Computed values

- ordered In0.75Ga0.25Te0.25Se0.75 (Pm), -2.25% biaxial strain in the (001) plane: PBEsol+D3 calculated lowest direct band-gap energy E_dir 0.672 eV
- zinc-blende boron phosphide (F-43m): GW (G0W0@PBE) calculated lowest direct band-gap energy E_dir 4.324 eV; vs measured: BP (F-43m): smallest direct gap 4.25 eV (film, photo- and electroreflectance)
- Te2GeO6 (P2_1/c), +3% uniaxial strain along [001]: PBE0@PBE calculated lowest direct band-gap energy E_dir 6.113 eV
- barium silver tin sulfide (BaAg2SnS4) (I222): GLLB-SC calculated lowest direct band-gap energy E_dir 2.015 eV
- ordered ZnSe0.5S0.25Te0.25 (Pm), +1.5% biaxial strain in the (010) plane: HSE06@PBE calculated lowest direct band-gap energy E_dir 1.498 eV
- PbO (lead(II) oxide), 2D slab, +1.5% biaxial strain in its plane: HSE06@PBE calculated lowest direct band-gap energy E_dir 3.531 eV
- cubic perovskite calcium stannate: GW (G0W0@LDA) calculated lowest direct band-gap energy E_dir 4.603 eV
- AlB2N3 (C2/m): rev-vdW-DF2 calculated lowest direct band-gap energy E_dir 2.907 eV
- tetragonal chalcocite (copper(I) sulfide): PBE0 calculated lowest direct band-gap energy E_dir 2.580 eV; vs measured: Cu2S (γ): smallest direct gap 1.7 eV (film, 300 K, transmission and reflection)
- SnSi2O6 (C222): HSE06@PBE calculated lowest direct band-gap energy E_dir 4.989 eV
- ordered Ge0.25Si0.75O2 (Fmm2), at 6 GPa: r²SCAN+D3(BJ) calculated lowest direct band-gap energy E_dir 5.724 eV
- AgAlS2 (silver aluminum sulfide) (P3m1), +2% uniaxial strain along [1-100], other dimensions held: r2SCAN meta-GGA calculated lowest direct band-gap energy E_dir 2.348 eV; vs measured: AgAlS2 (I-42d): band gap 3.19 eV (the energy of the direct band-edge exciton, at 300 K, by thermoreflectance spectroscopy, on a single crystal)
- AlGaO3 (Cm): HSE06@PBE calculated lowest direct band-gap energy E_dir 4.958 eV; vs measured: AlGaO3 (alloy, R-3c): band gap 6.45 eV (film, XPS energy-loss onset)
- LaYO3 (lanthanum yttrium oxide) (P3m1), at 5 GPa: HSE06 hybrid DFT calculated lowest direct band-gap energy E_dir 5.915 eV
- strontium calcium oxide (Sr2CaO3) (P-3m1), -1.2% biaxial strain in the (0001) plane: WC+SOC calculated lowest direct band-gap energy E_dir 3.414 eV
- ordered Al0.25Ga0.75BNP (P-6m2), +2% biaxial strain in the (0001) plane: HSE06@PBE calculated lowest direct band-gap energy E_dir 0.877 eV